Calculated properties

Task: estimate the BLYP result for InGa3Se4Te4 (P1).
Answer: calculated band gap 0.66 eV

Q: What does PET-OMat-S (machine-learned potential) give for MnNiSe₂ (101̄0) (No. 164) (9.4 Å film)?
A: The surface energy is 0.44 J/m².

Q: What does SG4 give for In₅P₂As₂Sb (No. 8)?
A: The calculated gap between filled and empty levels is 0.058 eV.

Task: estimate the DFT-r2SCAN result for Zr₃GaN (No. 63).
Answer: energy of formation -1.22 eV per atom

Q: What does WC give for PtAg3 (I4/mmm)?
A: The density of states within about 0.2 eV of the Fermi level is 0.296 states/eV per atom and the mean Fermi velocity is 9.138 10⁵ m/s.

Task: estimate the rev-vdW-DF2 result for SrRhAuGa₂ (110) (No. 129) (8.7 Å film) (remark: doubtful: it includes the strain energy of another functional's geometry).
Answer: surface energy 1.18 J/m²

Q: What does DFT-r2SCAN give for Ca3Cu7MgZn (R3m)?
A: The transverse speed of sound in a polycrystal is 2.080 km/s and the elastic Debye temperature is 271.8 K.

Task: estimate the DFT (LDA) result for Ga_Si (site 6 of 7) in Si₇C₃Ge₄ (No. 1) (1 in 14).
Answer: density of states within about 0.4 eV of the Fermi level 0.091 states/eV per atom

Q: What does DFT-HSE06 give for a thin (112̄0)-oriented layer of BaAuGe (about 9 Å thick (on the ordered crystal's own axes), with Sr for the outermost Ba)?
A: The calculated band gap is 0.00 eV.

Q: What does optB88-vdW give for neutral V_Cu in Ba₂CuSn₃ (No. 69) (24-atom cell, from the pure elements) (remark: doubtful: it includes the strain energy of another functional's geometry)?
A: The defect formation energy is 0.15 eV.

Q: What does BEEF-vdW give for Cr_Si (site 1 of 2) in Pt₂Si (No. 189) (11.1% Cr)?
A: The density of states within about 0.4 eV of the Fermi level is 0.397 states/eV per atom, the spin polarisation near the Fermi level is 34.73 %, the net spin moment of the cell is 2.823 μB and the largest spin moment on one atom is 2.732 μB.

Task: estimate the mBEEF result for Sc substituting for Zr in ZrTa3C4 (Pmmm) (1 in 4).
Answer: density of states within about 0.4 eV of the Fermi level 0.301 states/eV per atom

Q: What does DFT-r2SCAN give for ordered Mg₀.₂₅Cd₀.₇₅O (No. 65)?
A: The lattice constant a is 6.524 Å, the lattice constant b is 9.218 Å, the lattice constant c is 3.245 Å, the density is 7.242 g/cm³, the mean distance to the nearest neighbour is 2.248 Å and the mean distance from Cd to its 6 nearest neighbours is 2.336 Å.

Task: estimate the DFT-PBEsol result for VMnGa (I4mm).
Answer: lattice constant a 2.962 Å, lattice constant c 8.428 Å, density 7.889 g/cm³, mean distance to the nearest neighbour 2.450 Å and shortest distance between two atoms 2.390 Å

Task: estimate the DFT-r2SCAN result for neutral V_Ti in TiMo₃ (No. 65) (36-atom cell, Mo-rich).
Answer: defect formation energy 2.80 eV

Task: estimate the DFT-PBEsol result for Zr₂Nb₂Ta₄SiGe₃ (No. 107).
Answer: volume 17.4 Å³ per atom

Task: estimate the HSEsol result for the (010) surface of Be2ZnSe3 (Cc) (5.6 Å film).
Answer: electron affinity 3.56 eV

Q: What does DFT-HSE06 give for ScTiNi (101̄0) (No. 189) (3.6 Å film)?
A: The calculated band gap is 0.00 eV.

Q: What does DFT-HSE06 give for Cd substituting for Zn (site 2 of 4) in Zn8S7Se (P-4m2) (6.25% Cd)?
A: The calculated widest gap near the Fermi level is 2.916 eV and the calculated gap between filled and empty levels is 2.916 eV.

Q: What does DFT-PBEsol give for ordered Mn₃Si₀.₂₅Ge₀.₇₅ (No. 221) (remark: doubtful)?
A: The energy of mixing from Mn3Ge and Mn3Si in the Fm-3m structure is 1.743 meV/atom, the Poisson's ratio (Hill average) is 0.311, the longitudinal speed of sound in a polycrystal is 6.446 km/s, the transverse speed of sound in a polycrystal is 3.374 km/s and the elastic Debye temperature is 501.5 K.

Q: What does DFT-r2SCAN give for Pb_Al (next to 1 N) in In₃Al₂N₄As (No. 8) (1 in 6)?
A: The lattice constant a is 6.150 Å, the lattice constant b is 3.551 Å, the lattice constant c is 14.92 Å, the mean distance from the doped site to its nearest neighbour is 2.222 Å and the change in volume per atom is 3.124 %.

Task: estimate the PBEsol+SOC result for UCu2Si2 (I4/mmm).
Answer: density of states within about 0.2 eV of the Fermi level 1.404 states/eV per atom, largest spin moment on one atom 1.712 μB and largest orbital moment on one atom, in size 2.115 μB
Experimentally, UCu2Si2 (I4/mmm) has an ordered moment of 2 μB (for U, neutron powder diffraction).

Task: estimate the DFT-PBEsol result for Y₃Pd₃Ag₂ (101̄1) (No. 193) (6.6 Å film).
Answer: work function 3.36 eV

Q: What does DFT-r2SCAN give for Sr2Pb4TeSe5 (C2)?
A: The energy of formation is -1.19 eV per atom.